PBEsol predicts that orthorhombic W2MoSi6 (space group C222, #21) (-0.75% (001) biaxial strain) has a lattice constant a of 4.541 Å, a b lattice parameter of 7.874 Å, a lattice constant c of 6.626 Å, a calculated density of 8.861 g/cm3, an average nearest-neighbor distance of 2.560 Å and a shortest Si–neighbor distance in the first coordination shell of 2.554 Å.
r2SCAN predicts that GeSc2Se2Te2 (space group I-4m2) (+0.8% biaxial strain in the (001) plane) has a lattice constant a of 5.717 Å, a lattice constant c of 11.56 Å, a calculated density of 5.061 g/cm3, an average nearest-neighbor distance of 2.800 Å, a shortest Te–neighbor distance in the first coordination shell of 2.844 Å and a maximum distance from Te to its first-shell neighbors of 2.936 Å.
r2SCAN gives monoclinic HfSnTe2Se2 (space group C2, #5) (+1.5% uniaxial deformation along [100]) a lattice constant a of 9.004 Å, a b lattice parameter of 11.05 Å, a lattice constant c of 6.260 Å, a calculated density of 5.294 g/cm3, an average nearest-neighbor distance of 2.600 Å and a shortest Hf–neighbor distance in the first coordination shell of 2.509 Å.
PBEsol gives rhombohedral InGa4Al3Sb8 (space group R3m, #160) a lattice constant a of 4.376 Å, a lattice constant c of 85.64 Å, a calculated density of 5.081 g/cm3, an average nearest-neighbor distance of 2.664 Å, a shortest Al–neighbor distance in the first coordination shell of 2.669 Å and a maximum distance from Al to its first-shell neighbors of 2.676 Å.
PBEsol gives tetragonal PtPb4 (space group P4/nbm, #125) (at 1.5 GPa) a lattice constant a of 6.676 Å, a lattice constant c of 5.811 Å, a calculated density of 13.13 g/cm3, an average nearest-neighbor distance of 2.882 Å, a shortest Pb–neighbor distance in the first coordination shell of 2.882 Å and a maximum distance from Pb to its first-shell neighbors of 3.717 Å. In experiments on PtPb4 (P4/nbm) at ambient pressure, a = 6.66, c = 5.97 Å.
r2SCAN predicts that orthorhombic AgCu5Sn2 (space group Pmm2, #25) has a lattice constant a of 4.329 Å, a calculated density of 9.228 g/cm3 and an average nearest-neighbor distance of 2.645 Å.
PBE predicts that Ni2AlSb (space group Pmn21) has a lattice constant a of 3.860 Å, a b lattice parameter of 5.688 Å, a lattice constant c of 5.451 Å, a calculated density of 7.386 g/cm3 and an average nearest-neighbor distance of 2.482 Å.
PBE gives L21 NbRu2Al a lattice constant a of 6.182 Å, a calculated density of 9.052 g/cm3 and an average nearest-neighbor distance of 2.677 Å. Experimentally, it has a = 6.135 Å (diffraction).